First-principles data

Within M06-SX, Ag2BaGeSe4 (I-42m, no. 121) is found to have a calculated band gap of 1.13 eV. When Ag2BaGeSe4 (I222) is measured, the band gap is 1.57 eV (298 K, diffuse reflectance).
Within LDA, hcp Mn (P63/mmc, no. 194) (calculated at 10 GPa from an initial hcp cell) is found to have a calculated band gap of 0.00 eV. In experiments on Mn (phase not stated) at ambient pressure, the band gap is 0 eV (a metal, no gap).
Within GW (G0W0@PBE), β-InSe (under +2.4% shear between [1-100] and [11-20]) is found to have a calculated band gap of 1.21 eV. In experiments on unstrained InSe (P63/mmc), the band gap is 1.34 eV (12 K, photoluminescence).
Pb5SSe4 (C2/m, no. 12) was studied in HSE06, where its calculated band gap equals 0.81 eV.
Ni2Nb3 (P63/mmc, no. 194) was studied in HISS, where its calculated band gap equals 0.00 eV.
Ni3Si4 (C2/m, no. 12) ((010) in-plane biaxial strain of +2.4%, no out-of-plane cell relaxation) was studied in PBEsol, where its calculated band gap equals 0.00 eV.
Within PBE0@PBE, ZnMgSe2 (P3m1, no. 156) is found to have a calculated band gap of 3.36 eV.
Within QSGW, pyrite-type GeN2 ((001) in-plane biaxial strain of +1%, no out-of-plane cell relaxation) is found to have a calculated band gap of 4.39 eV.
Ta2In4O11 (P-1, no. 2) (with the lattice vectors of Bi4Ta2O11) was studied in HSE06, where its calculated band gap equals 2.91 eV.
K2Ge2Se5 (P21/c, no. 14) was studied in HISS, where its calculated band gap equals 3.35 eV.
Within PBEsol, Cu3Au2YO6 (C2/m, no. 12) is found to have a calculated band gap of 0.53 eV.
Within HSEsol, ZnGeAs2 (Aem2, no. 39) is found to have a calculated band gap of 0.30 eV. In experiments on ZnGeAs2 (chalcopyrite, I-42d), the band gap is 1.15 eV (at Γ).
Within SCAN, Zr2I4BrCl (Pm, no. 6) is found to have a calculated band gap of 0.25 eV.
NiPb4 (P3121) was studied in HSE06, where its calculated band gap equals 0.00 eV.
Within PBEsol, TiMn2NiO6 (R3, no. 146) is found to have a calculated band gap of 0.00 eV.
Within PBEsol, double perovskite TaLa2NaO6 is found to have a calculated band gap of 4.02 eV.
Within HSE06+D3(BJ), Fe2Ca3O5Br2 (I4/mmm, no. 139) (-4.5% (001) biaxial strain) (remark: doubtful: the k-mesh, or the interpolation on it, may be too coarse) is found to have a calculated band gap of 0.00 eV.
Hf2VS2Se4 (Cm) (+2% biaxial strain in the (001) plane, other dimensions held) was studied in PBEsol+DMFT, where its calculated band gap equals 0.00 eV.
Mo2STe3 (Pm) was studied in optPBE-vdW, where its calculated band gap equals 0.00 eV.
Within HSE06, Al3Ga4PAs6 (R3m, no. 160) is found to have a calculated band gap of 1.88 eV.
Sc4CSeS2 (F222, no. 22) was studied in HSE06, where its calculated band gap equals 0.00 eV.
Within AM05, CoRh4Si2 (R-3m, no. 166) is found to have a calculated band gap of 0.00 eV.
Within r²SCAN, NbW2ZrC4 (C2/m, no. 12) (+2.4% (001) biaxial strain) is found to have a calculated band gap of 0.00 eV.
Within HSE06, TiMo2SiN2 (P4mm) is found to have a calculated band gap of 0.00 eV.
HgI (Pm-3m) (at 0.5 GPa) was studied in mTASK, where its calculated band gap equals 0.00 eV. Measurements on HgI (I4/mmm) find a band gap of 2.37 eV (at 300 K, by optical absorption, on a single crystal).
Within HSE06, IrRhZnAl (P4222) is found to have a calculated band gap of 0.00 eV.
Within HLE16, V2Ca3O8 (C2/m, no. 12) ([010] axis strained uniaxially by -1.5%) is found to have a calculated band gap of 3.29 eV. In experiments on unstrained V2Ca3O8 (R3c), the band gap is 3.55 eV (powder, UV-vis diffuse reflectance).
Within HLE17, Ni4CuSe8 (F-43m) is found to have a calculated band gap of 0.00 eV.
GaAl2ScN4 (Cmmm, no. 65) was studied in r²SCAN, where its calculated band gap equals 2.63 eV.
Within PBEsol, TiLaO3 (P63/mmc, no. 194) is found to have a calculated band gap of 0.00 eV. Experiment gives TiLaO3 (Pnma) a band gap of 0.2 eV (300 K, optical conductivity).
Within GFN1-xTB (tight binding), Pt2TiS2Se4 (P-3m1, no. 164) (remark: doubtful: it relaxed to a cell whose proportions differ from the given one's by over 8%) is found to have a calculated band gap of 0.00 eV.
In2AlPdRh2Zr3 (Amm2, no. 38) was studied in PBEsol, where its calculated band gap equals 0.00 eV.